DFT results

Compound	Symmetry	Functional	Theoretical band gap E_g [eV]	measured
KScO2	R-3m	an optimally tuned hybrid	6.33	-
MgCdTeS	P3m1	DFT-HSE06	1.67	-
Zr6Cu16Al7	Fm-3m	DFT-r2SCAN	0.00	-
Ba3In2O6	I4/mmm	DFT-r2SCAN	1.37	band gap 2.8 eV (tetragonal, powder)